Calculated properties

- AgYbGe [P-62m]: r2SCAN+rVV10 m_spin(Yb) 0.38 Bohr magnetons; vs expt.: ordered moment 1.62 μB (for Yb, neutron diffraction)
- rock-salt YbAs: r²SCAN m_spin(Yb) 0.47 Bohr magnetons; vs expt.: ordered moment 0.85 μB (for Yb)